Computed values

| compound | space group | case | method | volume [Å^3/atom] | experimental value |
|---|---|---|---|---|---|
| monoclinic MoTa₃W₂ | P2/m | - | r²SCAN+SOC | 16.8 | - |
| 2H-CdI2 | P-3m1 | - | r²SCAN+rVV10 | 36.2 | CdI2 (P3m1): volume = 35.47 Å³/atom (diffraction) |
| tetragonal AsBSi₂ | I-42d | -0.5% isotropic strain within the (100) plane | HSE06 | 16.0 | - |
| cubic Be₃Se₄Zn | P-43m | +1% isotropic strain within the (110) plane | PET-MAD-S 1.6 (machine-learned potential) | 18.8 | - |